SevenNet-0+D3(BJ) (machine-learned potential) run on CaHfO₂F₂ (R3m) finished: formation energy per atom = -3.65 eV atom⁻¹
RPBE run on C54-TiSi₂ (remark: doubtful: it includes the strain energy of another functional's geometry) finished: formation energy per atom = -0.51 eV atom⁻¹ [observed: formation enthalpy -160 kJ/mol (mass spectrometry)]